First-principles data

When the sodium gadolinium oxide NaGdO₂ (space group I4₁/amd) is calculated with DFT-r2SCAN, the volume is 14 Å³/atom. Measurements on it find a volume of 14.28 Å³/atom (diffraction). When the (110) face of Fe-Co compound FeCo₈ (space group I4/mmm) is calculated with DFT-r2SCAN, the work function is 4.8 eV. When ZrCo6Ge6 (space group P6/mmm) is calculated with DFT-r2SCAN, the volume is 13 Å³/atom. In experiments on ZrCo6Ge6 (P6/mmm), the volume is 13.32 Å³/atom (diffraction). We ran r²SCAN+U on CoCrO4 (space group Cmcm) and found that its formation energy is -1.6 eV/atom.